Simulation summary

| Formula | Space group | System | Theory | Remark | Result | lab value |
|---|---|---|---|---|---|---|
| Rh2CuGa | Fm-3m, #225 | lattice parameters set to Rh2CuSn values | DFT-r2SCAN | - | average nearest-neighbor distance 2.665 Å; Ga-site bond length averaged over the 8 nearest neighbours 2.665 Å | - |
| NaCl-type calcium telluride | - | - | DFT-PBEsol | - | Tr(κ_L)/3 at 300 K 10.48 W/m·K; orientation-averaged phonon thermal conductivity at 300 K for isotopically pure material 10.91 W/m·K | - |
| KAgC2 | P4/mmm, #123 | -2.25% (110) biaxial strain | PET-OMat-S (machine-learned potential) | without LO-TO splitting | highest optical phonon frequency at Γ 2028 cm-1 | unstrained KAgC2 (P4/mmm): highest zone-centre phonon = 1963 cm⁻¹ (Raman) |
| SrCa3Cl8 | Pm-3m, #221 | - | rVV10 | doubtful: the cell and its end members may not have kept one structure | E_mix (ref. SrCl2 and CaCl2, both Fm-3m) 5.508 meV per atom | - |
| FeNiP | P-62m, #189 | applied [11-20]–[0001] shear of +1.8% | SevenNet-l3i5 (machine-learned potential) | - | strain energy per atom 0.783 meV per atom; tangential stress 1.277 GPa | - |
| Lu2AsTe | R-3m, #166 | - | DFT-PBEsol | - | minimum optical phonon frequency ω_min at the Γ point (imaginary modes negative) 98.96 cm-1 | - |
| Nb3Co2Al3 | P-62m | on the lattice of Nb3Co2In3 | DFT-PBEsol | - | theoretical E_g 0.00 eV | - |
| Sn2GeSi7 | Imm2, #44 | - | TASK | - | electron band mass 0.29 m_e | - |